Computed values

According to GGA-PBEsol, pseudobrookite Fe₂TiO₅ (under biaxial strain of -1.5% in the (100) plane) has a net magnetization of 0.00 μB per atom. According to GGA-PBE, TiGeC2 in P63mc has a V/N of 12.8 Å3/atom. At the GGA-PBE level, orthorhombic CuHg₃S₄ in Pmm2 (under biaxial strain of +1% in the (010) plane) shows a DOS within ~0.2 eV of EF of 0.410 states/eV per atom. At the PBE+D3(BJ) level, NbWS2Te2 in P3m1 (+1% uniaxial strain along [1-100], other dimensions held) shows a ⟨dNN⟩ of 2.548 Å, a shortest Nb nearest-neighbour distance of 2.443 Å and a longest Nb–X distance (X = first-shell neighbor) of 2.452 Å. According to HSE, hexagonal CrSi₂ in P6₄22 (under biaxial strain of -2.25% in the (0001) plane) has a calculated band gap Eg of 1.45 eV. As measured, unstrained CrSi2 (C40, P6222) has a band gap of 0.35 eV (single crystal). According to GGA-PBE, SiSn in P63mc has a compression modulus of 56 GPa. According to PBE+D3(BJ), monoclinic CaBrCl in P2/m (under biaxial strain of -2.4% in the (001) plane) has a me* of 0.79 mₑ. At the MACE-MPA-0+D3(BJ) (machine-learned potential) level, trigonal HfSnS₂Se₂ in P3m1 (at 4 GPa) shows a lowest ω_opt(Γ) (< 0 if imaginary) of 33.39 1/cm. At the PET-OMAD-S (machine-learned potential) level, Pd2SeTe in P-6m2 (remark: without LO-TO splitting) shows an ω_max(Γ) of 190 1/cm. According to GGA-PBEsol, PbSnCdTe3 in I4mm has a DOS within ~0.2 eV of EF of 0.165 states/eV per atom. At the GGA-PBEsol level, CdSb-type ZnSb shows a V/N of 23.8 Å3/atom. When ZnSb (Pbca) is measured, the volume is 24.41 Å³/atom (diffraction). At the GGA-PBE level, monoclinic In₄PAs₂Sb in Pm shows a lattice constant a of 6.233 Å, a unit-cell parameter b of 4.412 Å, a c-axis length of 8.846 Å, a calculated density of 5.200 g/cc, a ⟨dNN⟩ of 2.662 Å and a lattice angle β of the conventional cell of 90.03 deg. According to WC, La2CoCuSb4 in P-4m2 (+1.5% biaxial strain in the (001) plane, other dimensions held) (remark: doubtful) has a largest atomic spin magnetic moment of 0.854 μ_B. At the r²SCAN level, NiCuAl2 in P4/mmm (+3% uniaxial strain along [001]) shows a DOS within ~0.2 eV of EF of 0.218 states/eV per atom, an avg. Fermi velocity vF of 9.436 10⁵ m/s and a uniaxial stress (tension positive) of 2.517 GPa. According to GGA-PBE, monoclinic CoRu₃Si₄ in Pm has an average nearest-neighbor distance at the 10-coordinate Ru site of 2.633 Å. At the r²SCAN level, hexagonal Cu₃PSb in P-6m2 (at 10 GPa) shows a calculated band gap Eg of 0.00 eV. At the RPBE+D3 level, trigonal SnGeSSe₃ in P3m1 (remark: doubtful: the gap is so narrow that the bands may be inverted) shows a hole effective mass (harmonic mean over directions) of 0.461 mₑ. According to GGA-PBEsol, trigonal CdCr₂SiO₆ in P-3m1 has a V/N of 11.4 Å3/atom. According to GGA-PBE, tetragonal PbZrO₂Se in P4mm (under biaxial strain of +2% in the (100) plane) has a V/N of 20.5 Å3/atom. At the GGA-PBEsol level, MoC in P63/mmc (at 10 GPa) shows a V/N of 10.0 Å3/atom. At the GGA-PBEsol level, CsLaTi2S6 in P-6m2 shows a V/N of 21.1 Å3/atom. According to r²SCAN, hexagonal InPbSi in P6₃/mmc (at 1.5 GPa) has a lattice constant a of 5.140 Å, a c-axis length of 6.286 Å, a calculated density of 8.085 g/cc, a ⟨dNN⟩ of 3.026 Å, a shortest Pb nearest-neighbour distance of 2.968 Å and a longest Pb–X distance (X = first-shell neighbor) of 3.358 Å. According to optB86b-vdW, cubic Fe in Fm-3m (remark: doubtful) has a stiffness matrix element C44 of 254.1 GPa, a Poisson's ratio from the Hill-averaged bulk and shear moduli of 0.251, a longitudinal acoustic velocity (polycrystalline average) of 7.676 km/s, a transverse elastic wave velocity in the polycrystal of 4.426 km/s and a Debye temperature ΘD from the average sound velocity of 678.2 K. Experimentally, Fe (Im-3m) has a longitudinal speed of sound of 5.85 km/s (plate (bulk) velocity). Experimentally, Fe (phase not stated) has a Poisson's ratio of 0.284 (120 K), a transverse speed of sound of 3.24 km/s (Armco iron (commercially pure)) and a Debye temperature of 467 K (calorimetric, approximate high-temperature limit). According to GGA-PBEsol, trigonal Pb₃C₂Ge in P3m1 (uniaxial strain ∥ [0001]: +4.5%, transverse dimensions constant) has a DOS within ~0.2 eV of EF of 0.297 states/eV per atom, an energy relative to the unstrained structure of 12.63 meV atom⁻¹ and a uniaxial stress (tension positive) of 3.907 GPa.